DFT results

1. tetragonal TaCo6Cu (space group P4/mmm): rMS-RPBEl calculated band gap 0.00 eV
2. tetragonal Ga2Sc3N5 (space group I4/mmm): hybrid DFT (HSE06) calculated band gap 1.52 eV
3. monoclinic BaCa3Ge4O12 (space group Pm), biaxial ε∥ = -1.2%, (100) plane: DFT (PBEsol) calculated band gap 1.56 eV
4. UPd2Si2 (space group I4/mmm), +3.6% biaxial strain in the (001) plane, other dimensions held: DFT (LDA) calculated band gap 0.00 eV [experiment: unstrained UPd2Si2 (ThCr2Si2 type, I4/mmm): band gap = 0 eV (a metal, no gap)]
5. Sc2S3 (space group Fddd): MS-PBEl calculated band gap 1.49 eV [experiment: band gap = 2.8 eV]
6. rhombohedral C (space group R-3m), +2.4% [1-100]/[11-20] shear strain: BEEF-vdW calculated band gap 0.00 eV [experiment: unstrained C (diamond, Fd-3m): band gap = 5.47 eV]
7. monoclinic ZnAl2SnN4 (space group Cm): hybrid DFT (HSE06) calculated band gap 2.64 eV
8. trigonal InGaPSb (space group P3m1): PBE0-1/3 calculated band gap 1.81 eV